Computed values

- phase III nitrate of potash, (11-20) facet, 8.3 Å slab: DFT-r2SCAN calculated band gap 3.59 eV
- InSe (R3m), sheet, 2 layers: PBE+D3(BJ) calculated band gap 1.08 eV [observed: InSe (R3m): band gap 1.67 eV (nanostructure, 3 layers, 300 K, Photoluminescence)]
- LiGaO2 (P4/mmm), (110) surface, 6.4 Å film: RPBE+D3 calculated band gap 0.50 eV [observed: bulk LiGaO2 (orthorhombic, Pna21): band gap 5.6 eV]
- aluminum niobium nitride (AlNbN2) (No. 166), (11-20) facet, 4.3 Å slab: DFT (LDA) calculated band gap 0.00 eV
- ordered Hf0.25Ti0.75 (No. 194): DFT (LDA) calculated band gap 0.00 eV
- portlandite (CaH2O2), 2D form, 3 ML: GLLB-SC calculated band gap 8.58 eV
- Zr3SnC4 (P-43m): DFT-HSE06 calculated band gap 1.27 eV
- Nb-Mo compound NbMo2 (No. 164): rVV10 calculated band gap 0.00 eV
- CSi3 (No. 160), (11-20) facet, 6.7 Å slab: DFT-PBEsol calculated band gap 0.00 eV
- tetragonal TlInSe2 (I4/mcm), (101) surface, 10.4 Å film: DFT-r2SCAN calculated band gap 1.56 eV [observed: bulk TlInSe2 (I4/mcm): band gap 1.18 eV (300 K, optical absorption edge)]
- ordered Sn0.25Si0.75O2 (No. 3): PBE0@PBE calculated band gap 6.42 eV
- perovskite yttrium orthochromite, (100) facet, 11.2 Å slab: DFT-r2SCAN (remark: not the ground state) calculated band gap 1.34 eV
- sodium silver lithium selenide (NaAgLi2Se2) (No. 115): revTPSS calculated band gap 1.40 eV
- B19 PtTi (No. 51), (100) facet, 4.6 Å slab: DFT-PBEsol calculated band gap 0.00 eV
- tantalum diboride (No. 65): LAK calculated band gap 0.00 eV [observed: TaB2 (P6/mmm): band gap 0 eV (metallic, no gap)]
- wurtzite ZnO (P63mc), (10-10) surface, 8.4 Å film: DFT-PBEsol calculated band gap 0.99 eV [observed: bulk ZnO (hexagonal, P63mc): band gap 3.3 eV]